I8BrCl3 in P1 / PET-OMAD-S+D3(BJ) (machine-learned potential) / K_0 12 GPa
KCd2InTeSe3 in Cm / DFT-HSE06 / calculated band-gap energy 1.57 eV
vanadium tin oxide V3SnO8 in Immm / HSEsol (remark: doubtful: the cell and its end members may not have kept one structure) / formation energy referenced to the P42/mnm phases of SnO2 and VO2 -15.28 meV atom⁻¹
SiB in R3m / DFT-PBEsol / density of states within about 0.2 eV of the Fermi energy 0.237 states/eV per atom / mean Fermi speed 12.47 10⁵ m/s / orientationally averaged unscreened plasma frequency 10.41 eV / bare in-plane plasma frequency ω_p,ab 10.41 eV / c-axis Drude plasma frequency 10.42 eV / ρ × λ (directional average) 6.218 10⁻¹⁶ Ω m²
FeAgNi in I4mm, on the lattice of FeRhNi / LDA (VWN) / net spin moment 1.01 μB/atom
ordered Cd0.25Zn0.75S in Amm2, on the lattice of MgZn3S4 / WC / calculated band-gap energy 1.63 eV [experiment: Cd0.25Zn0.75S (alloy, P63mc): band gap 3.2 eV (film, optical absorption)]
Fr2Au6Se3S in Cm / PET-MAD-S 1.6+D3(BJ) (machine-learned potential) (remark: doubtful: it relaxed to a cell whose proportions differ from the given one's by over 8%) / θ_D from elastic constants 105.1 K
MgZnO2 in Pmmn / DFT-HSE06 / calculated band-gap energy 4.20 eV [experiment: Mg0.5Zn0.5O (alloy): band gap 4.5 eV (film)]
tantalum vanadium molybdenum oxide TaV2MoO6 in R3, at 7.5 GPa / optB88-vdW+U (remark: doubtful) / net spin moment 0.30 μB/atom
Mg3CdO4 in Pmm2, on the lattice of Mg3ZnO4 / TASK / calculated band-gap energy 2.68 eV
In2Ga2SSe3 in Pm / LDA (VWN) / calculated smallest valence-to-conduction band gap at the same k-point 0.507 eV
Sc3Ru2Si in P4/mmm / DFT-HSE06 / average volume per atom 16.6 Å3/atom
Mg-Y-Cu compound MgYCu2 in Fm-3m / DFT-HSE06 / average volume per atom 18.6 Å3/atom
Au-Ni compound Au5Ni in P4/mmm, on the lattice of Pt5Ni / DFT-r2SCAN (remark: without LO-TO splitting) / highest phonon wavenumber at q = 0 (without LO–TO splitting) 268 cm⁻¹
NiB4 in R-3m, -1% biaxial strain in the (0001) plane / MACE-MPA-0 (machine-learned potential) / minimum optical phonon frequency ω_min at the Γ point (imaginary modes negative) 208.3 cm⁻¹
hafnium tin oxide HfSnO4 in Cmmm, -0.75% biaxial strain in the (100) plane / DFT-r2SCAN / (100) out-of-plane strain 0.328 %